Simulation summary

Within HSEsol, TaTiSi₂C₄ (space group No. 156) is found to have a V/N of 11.8 Å³/atom.
Ti4Fe (space group I4/m) (+1.6% biaxial strain in the (001) plane) was studied in GGA-PBEsol, where its V/N equals 15.1 Å³/atom.
Within r²SCAN, PbHg₂ZnS₄ (space group No. 160) is found to have a V/N of 26.2 Å³/atom.
Within mBEEF, NaSbSe₂ (space group No. 166) is found to have a V/N of 25.6 Å³/atom.
Within PET-OMat-S (machine-learned potential), BaSr₂S₃ (space group No. 71) is found to have a V/N of 31.5 Å³/atom.
Within LDA, CdGa₂Se₂ (space group No. 166) is found to have a V/N of 25.1 Å³/atom.
ScMgAl (space group No. 74) was studied in GGA-PBEsol, where its V/N equals 20.0 Å³/atom.
RhCu₅ (space group No. 123) was studied in GGA-PBEsol, where its V/N equals 11.8 Å³/atom.
Within r2SCAN+rVV10, ZrNi₂Si₂ (space group No. 139) is found to have a V/N of 13.5 Å³/atom. Experiment gives it a volume of 13.61 Å³/atom (diffraction).
Within GGA-PBEsol, MgScInS4 (space group Imma) is found to have a V/N of 21.4 Å³/atom.
HfSSe (space group No. 156) was studied in LDA, where its V/N equals 22.0 Å³/atom.
Within r²SCAN, AuInSSe (space group No. 24) (remark: doubtful: this method may have relaxed the cell to another structure than the given one) is found to have a V/N of 26.0 Å³/atom.
Cd₃SbCl₃ (space group No. 6) was studied in HSE, where its V/N equals 35.9 Å³/atom.
Within vdW-DF3-opt2, In₄P₃As (space group No. 156) (+0.8% uniaxial strain parallel to [0001]) is found to have a V/N of 26.8 Å³/atom.
Within GGA-PBEsol, B₃PAsSb (space group No. 156) is found to have a V/N of 14.3 Å³/atom.
Ta3Pd (space group Cmmm) was studied in r²SCAN, where its V/N equals 17.2 Å³/atom.